Simulation summary

- Ge6Se2Te3S [No. 5]: rev-vdW-DF2 calculated band gap E_g 0.18 eV
- Lu2Si2S7 [No. 12]: DD-r2SCANH calculated band gap E_g 3.08 eV
- InCdVBr6 [No. 149], in the InMnVBr6 lattice: HSE06 calculated band gap E_g 0.00 eV
- B2NP [No. 26]: r2SCAN0 calculated band gap E_g 2.73 eV
- half-Heusler ZrPtSn, under uniaxial strain of +1.5% in the [001] direction: DSH calculated band gap E_g 1.02 eV
- Y2NiZnSi2 [Pmm2], at 10 GPa: PBEsol+DMFT calculated band gap E_g 0.00 eV
- W2Mo2SSe7 [No. 156]: HISS calculated band gap E_g 0.93 eV
- ZnS [P3m1], +2.4% biaxial strain in the (0001) plane, other dimensions held: HSE06 calculated band gap E_g 3.15 eV [experiment: unstrained ZnS (cubic, F-43m): band gap 3.68 eV (298 K)]
- chlorargyrite (silver chloride), uniaxially strained by +1.6% along [111], zero transverse strain: RS-DDH calculated band gap E_g 2.89 eV [experiment: unstrained AgCl (rock-salt, Fm-3m): band gap 3.3 eV (indirect)]
- MgCd2Be2Te5 [No. 119], +3.38% shear, axes [001] and [110]: r2SCAN0 calculated band gap E_g 3.36 eV
- Ba4N2HI [R-3m]: LDA calculated band gap E_g 1.06 eV
- Na2PtI6 [No. 148], under uniaxial strain of -1.5% in the [11-20] direction: optB86b-vdW calculated band gap E_g 1.04 eV
- CrSnO4 [No. 198]: GGA-PBEsol calculated band gap E_g 1.84 eV
- HfZr3W4N4 [No. 107]: HSE06 calculated band gap E_g 0.00 eV
- tin(II) oxalate [No. 15]: rVV10 calculated band gap E_g 2.52 eV
- manganese telluride [No. 36], (100) in-plane biaxial strain of -1.2%: DD-RSH-CAM calculated band gap E_g 3.10 eV [experiment: MnTe (P63/mmc): band gap 1.3 eV (roughly, an indirect gap, at liquid-helium temperature, on a bulk sample)]
- Sn3HgPb2S6 [No. 162]: r²SCAN calculated band gap E_g 0.00 eV
- WTe3Se8 [R-3m], at 4 GPa: HISS calculated band gap E_g 0.00 eV
- InAlAsSb [No. 25], (100) in-plane biaxial strain of -1.2%: GGA-PBEsol calculated band gap E_g 0.38 eV
- WZnAl2 [No. 69]: optB88-vdW calculated band gap E_g 0.00 eV
- LiAg2NbS4 [No. 111]: optB88-vdW calculated band gap E_g 1.46 eV
- C2BiO3 [No. 12], (100) in-plane biaxial strain of -1.6%: TPSSh calculated band gap E_g 3.21 eV
- Ba2Zn3Al [No. 8]: HSE06 calculated band gap E_g 0.00 eV
- MgLaPd2Si [No. 119]: HSE06 calculated band gap E_g 0.00 eV